Calculated properties

CAM-B3LYP predicts that wüstite (FeO) (geometry: r2SCAN+U) has a calculated electronic band gap of 5.87 eV. HSE06 with spin-orbit coupling gives P2Se5 (P21/c) (on the r2SCAN+rVV10 structure) a calculated electronic band gap of 1.97 eV. r2SCAN-L predicts that Cs$_{3}$Nb$_{2}$AsSe$_{11}$ (Cc) has a calculated electronic band gap of 1.32 eV. r2SCAN+D4 predicts that ZnWO$_{4}$ (P2/c) has a calculated electronic band gap of 3.29 eV. MS2 gives α-CsPbCl$_{3}$ a calculated electronic band gap of 2.22 eV. HSE06, corrected for spin-orbit coupling predicts that ottemannite Sn$_{2}$S$_{3}$ (Pnma) has a calculated electronic band gap of 1.59 eV. In the lab, it shows a band gap of 1.09 eV. QSGW gives InSb2S4Cl (C2/m) (on the r2SCAN+rVV10 structure) a calculated electronic band gap of 2.66 eV. In experiments on InSb2S4Cl (C2/m), the band gap is 1.8 eV (UV-vis diffuse reflectance). vdW-DF2 gives Sr(NO$_{3}$)$_{2}$ (Pa$\bar{3}$) a calculated electronic band gap of 3.61 eV. MS2 gives BN (F$\bar{4}$3m) a calculated electronic band gap of 5.01 eV. Experimentally, it has a band gap of 6.4 eV (zincblende, 300 K, indirect). r2SCAN+rVV10 predicts that cubic perovskite KMnF$_{3}$ has a calculated electronic band gap of 3.22 eV. HSEsol gives RbInS2 (C2/c) a calculated electronic band gap of 3.23 eV. G₀W₀@r2SCAN gives hausmannite (Mn$_{3}$O$_{4}$) (geometry: r2SCAN+U) a calculated electronic band gap of 2.24 eV.